{"formula": "Li2TaPO6", "sg": "R-3", "xc": "GGA-PBE", "remark": "without LO-TO splitting", "top optical phonon [cm-1]": 901}
{"formula": "BaSr2O3", "sg": "P-3m1", "case": "-3% uniaxial strain along [0001]", "xc": "RPBE", "remark": "without LO-TO splitting", "top optical phonon [cm-1]": 410}
{"formula": "Sr₂CaF₆", "sg": "Immm, no. 71", "case": "+1.2% biaxial strain in the (001) plane", "xc": "GGA-PBEsol", "remark": "without LO-TO splitting", "top optical phonon [cm-1]": 338}
{"formula": "BaHF", "sg": "F-43m", "xc": "PET-OMat-S (machine-learned potential)", "remark": "without LO-TO splitting", "top optical phonon [cm-1]": 702}
{"formula": "Co₅PtNi₄", "sg": "P3m1, no. 156", "xc": "EAM (force field)", "remark": "without LO-TO splitting", "top optical phonon [cm-1]": 314}
{"formula": "LaYAl₂O₆", "sg": "P4/mmm, no. 123", "xc": "GGA-PBEsol", "remark": "without LO-TO splitting", "top optical phonon [cm-1]": 795}
{"formula": "cubic SrTiO₃", "case": "+4.5% biaxial strain in the (001) plane", "xc": "r²SCAN+rVV10", "remark": "without LO-TO splitting", "top optical phonon [cm-1]": 552, "observed": "unstrained SrTiO3 (cubic perovskite, Pm-3m): highest zone-centre phonon = 546 cm⁻¹ (earlier experimental reports)"}
{"formula": "zinc-blende HgTe", "case": "on the lattice of CdTe", "xc": "PET-OMat-S (machine-learned potential)", "remark": "without LO-TO splitting", "top optical phonon [cm-1]": 104, "observed": "HgTe (zinc blende, F-43m): highest zone-centre phonon = 116 cm⁻¹ (film, 1.5 K, resonant Raman scattering)"}
{"formula": "BaAl2ZrO6", "sg": "R32", "xc": "MACE-MPA-0 (machine-learned potential)", "remark": "without LO-TO splitting", "top optical phonon [cm-1]": 730}
{"formula": "SnBi₂Sb₂Te₇", "sg": "P3̄m1, no. 164", "case": "at 1.5 GPa", "xc": "PBE+D3(BJ)", "remark": "without LO-TO splitting", "top optical phonon [cm-1]": 169}
{"formula": "GaAlNP", "sg": "P3m1, no. 156", "xc": "PBE+D3(BJ)", "remark": "without LO-TO splitting", "top optical phonon [cm-1]": 701}
{"formula": "HfSi₂O₆", "sg": "C2, no. 5", "xc": "GGA-PBE", "remark": "without LO-TO splitting", "top optical phonon [cm-1]": 1066}
{"formula": "CuAu-ordered CuInSe₂", "case": "at 1.5 GPa", "xc": "vdW-DF2", "remark": "without LO-TO splitting", "top optical phonon [cm-1]": 187, "observed": "CuInSe2 (I-42d) at ambient pressure: highest zone-centre phonon = 212 cm⁻¹ (unpolarised far-infrared reflectivity)"}
{"formula": "K₆TaNbSe₈", "sg": "R3, no. 146", "xc": "PET-MAD-S 1.6 (machine-learned potential)", "remark": "without LO-TO splitting", "top optical phonon [cm-1]": 321}
{"formula": "NbZr₂O₆", "sg": "P3̄m1, no. 164", "xc": "GGA-PBE", "remark": "without LO-TO splitting", "top optical phonon [cm-1]": 552}
{"formula": "AlNbO4", "sg": "Pnc2", "case": "-2.25% biaxial strain in the (100) plane, other dimensions held", "xc": "GGA-PBEsol", "remark": "without LO-TO splitting", "top optical phonon [cm-1]": 914}
{"formula": "wurtzite InAs", "sg": "P6₃mc, no. 186", "case": "-1.5% biaxial strain in the (0001) plane", "xc": "GFN1-xTB (tight binding)", "remark": "without LO-TO splitting", "top optical phonon [cm-1]": 239, "observed": "InAs (P63mc): highest zone-centre phonon = 217.2 cm⁻¹ (nanostructure, 78 K, Raman scattering)"}
{"formula": "IrAgCuIn", "sg": "Pmmm, no. 47", "xc": "SevenNet-0 (machine-learned potential)", "remark": "without LO-TO splitting", "top optical phonon [cm-1]": 184}
{"formula": "SnPBr", "sg": "P3m1", "xc": "LDA", "remark": "without LO-TO splitting", "top optical phonon [cm-1]": 313}
{"formula": "MgIn₂GeO₆", "sg": "P4/mmm, no. 123", "xc": "MACE-MPA-0 (machine-learned potential)", "remark": "without LO-TO splitting", "top optical phonon [cm-1]": 791}
{"formula": "zinc-blende BP", "case": "+3% biaxial strain in the (001) plane, other dimensions held", "xc": "GFN1-xTB (tight binding)", "remark": "without LO-TO splitting", "top optical phonon [cm-1]": 737, "observed": "unstrained BP (zinc blende, F-43m): highest zone-centre phonon = 794 cm⁻¹ (300 K, Raman scattering)"}
{"formula": "TiNb₂N₃", "sg": "P3̄m1, no. 164", "xc": "MACE-MPA-0 (machine-learned potential)", "remark": "without LO-TO splitting", "top optical phonon [cm-1]": 531}
{"formula": "WS₂", "case": "two-dimensional (2D) nanosheet, +0.8% biaxial strain in its plane", "xc": "GFN1-xTB (tight binding)", "remark": "without LO-TO splitting", "top optical phonon [cm-1]": 445}
{"formula": "CrMoCSi", "sg": "R3m, no. 160", "xc": "GGA-PBEsol", "remark": "without LO-TO splitting", "top optical phonon [cm-1]": 677}